Simulation summary

compound & symmetry & case & functional & average volume per atom [Å³ per atom] & expt. \\
\hline
Sn2GePb2 & R-3m, rhombohedral & - & PET-MAD-S 1.6 (machine-learned potential) & 35.1 & - \\
CuYCaSi & F-43m, cubic & - & DFT (PBEsol) & 20.8 & - \\
CsYRuH6 & F-43m & - & r2SCAN meta-GGA & 12.8 & - \\
Ti2Rh & I4/mmm & -0.5% biaxial strain in the (100) plane & DFT (PBEsol) & 14.8 & - \\
aluminum thiophosphate (AlPS4) & I-4, tetragonal & - & DFT-LDA & 20.7 & AlPS4 (P222): volume 23.99 Å³/atom (diffraction) \\
WNb & Fd-3m, cubic & -1% axial strain in the [001] direction & rSCAN & 16.7 & - \\
In3PtLa & Fmm2, orthorhombic & - & MACE-MPA-0 (machine-learned potential) & 25.2 & - \\
Cd5ZnNi4Pd2 & I4/mmm, tetragonal & under an applied pressure of 4.5 GPa & DFT (PBEsol) & 14.2 & - \\
Ti2NiPt & P4mm & - & r2SCAN meta-GGA & 14.8 & - \\
GaCl2I & C2/m, monoclinic & under an applied pressure of 1.5 GPa & PET-OMat-S+D3(BJ) (machine-learned potential) & 29.8 & - \\
Ir2Mn & Cmmm, orthorhombic & - & r2SCAN meta-GGA & 13.9 & - \\
InGa5TlSb7 & R3m & - & r²SCAN+SOC & 30.9 & - \\
InSc2YN4 & P4mm, tetragonal & (001) in-plane biaxial strain of +0.75% & PET-OMAD-S+D3(BJ) (machine-learned potential) & 12.2 & - \\
Nb3Rh & Pm-3n & - & WC & 16.7 & volume 16.73 Å³/atom (diffraction) \\
In3NAs2 & Imm2, orthorhombic & - & optB88-vdW & 24.7 & - \\
inverse perovskite InSc3N & - & - & optPBE-vdW & 17.9 & volume 17.60 Å³/atom (diffraction) \\